Calculated properties

1. Ni2O(SO4) (C2/m): r2SCAN+U formation energy from the elements -1.4 eV/atom
2. zinc-blende ZnSe (F-43m): a learned potential, at 300 K with vibrations, on a structure that the potential relaxed and DFT didn't vibrationally corrected equilibrium volume at 300 K (machine learning interatomic potential) 22.70 Å3/atom; vs experimental value: volume 22.55 Å³/atom (diffraction)
3. Sr2(CN2)F2 (P-3m1): DFT (r2SCAN) bulk modulus B_0 67 GPa
4. Li2BaTe2 (Pnma): DFT (r2SCAN) formation energy from the elements -1.5 eV/atom